crystal  space group  system  functional  remark  result  measured
S4SnTl4  No. 14  -  r²SCAN+rVV10  -  E_f -0.50 eV atom⁻¹  -
baddeleyite-type NbON  P21/c  -  hybrid DFT (HSE06)  -  computed bandgap 2.76 eV  NbON (P21/c): band gap = 2.1 eV (film)
B4Mo3  No. 71  -  DFT (r2SCAN)  -  magnetic moment per atom 0.00 Bohr magnetons per atom  -
C2NaSi  No. 164  gap: HSE06, wavelength: 589, thickness: 500  r²SCAN with independent particles and HSE06's gap  -  polarization anisotropy of the absorption onset 1.76 eV; abs. coeff. (589 nm) 6.74 per μm; theoretical maximum solar cell efficiency for a film 500 nm thick 24.1 %; high-frequency dielectric constant ε_∞ in the independent-particle approximation 5.10  -
BaCdSTe  No. 36  -  vdW-DF-cx  -  E_f -1.29 eV atom⁻¹  -
La3N2  No. 71  -  DFT (r2SCAN)  -  V/N 22.7 Å³ per atom  -
CaH3K  No. 62  -  hybrid DFT (HSE06)  -  computed smallest direct gap 4.54 eV  -
AsCoNTh  No. 129  -  DFT (r2SCAN)  the magnetic order is undecided  magnetic moment per atom 0.15 Bohr magnetons per atom  -
B4Li5Tl  No. 25  -  a learned potential, on a structure that the potential relaxed and DFT didn't  -  MLIP-relaxed volume (no DFT relaxation) 12.69 Å³ per atom; energy of formation ΔE_f from a machine-learned interatomic potential at the geometry optimized with that potential rather than DFT -0.189 eV atom⁻¹; energy relative to competing phases from a machine-learning potential, on a geometry optimized with the potential but not with DFT 64 meV atom⁻¹  -
beta-lithium aluminium hydride  -  -  r²SCAN+rVV10  -  scattering efficiency S of the strongest band at Raman shifts from 1500 to 3000 cm⁻¹ 1619.7 10⁻⁹ per cm and steradian  -
Ti2TaRe  I4/mmm  -  BEEF-vdW  -  crystal density 11.69 g/cm^3; DOS at E_F 1.40 per eV per atom  -
Cu3Pd2Sr  No. 191  -  DFT-PBEsol  -  electrical resistivity of a square nanowire 8 nm wide at 300 K 21.5 μΩ·cm  -
Cs2GaNaSb2  No. 72  -  DD-RSH-CAM with spin-orbit coupling  -  computed minimum direct energy gap less the fundamental gap with the dielectric-dependent range-separated hybrid DD-RSH-CAM 0.07 eV  -
Ba2ZnS3  Pnma  -  DFT (r2SCAN)  -  E_f -1.96 eV atom⁻¹  -
GeSiW  No. 129  element: Ge  a learned potential, harmonic, on a structure that the potential relaxed and DFT didn't  -  frequency of the softest zone-centre optic mode with a machine-learning interatomic potential (negative when imaginary) 124 cm^-1; highest zone-centre mode wavenumber from an ML force field neglecting LO/TO splitting 408 cm^-1; lowest phonon frequency at cell-doubling wavevectors from a machine-learning potential (negative if imaginary) 77 cm^-1; imaginary soft-mode frequency from an ML potential (most negative value, 0 if none) 0 cm^-1; upper limit of the phonon spectrum predicted by an ML potential 409 cm^-1; first moment of the normalised phonon DOS from a machine-learned potential 223 cm^-1  -
ordered W0.5Mo0.5Se2  No. 187  -  a fit to the RPA's screening (on r²SCAN's bands)  -  inverse screening radius 1.29 Å⁻¹  -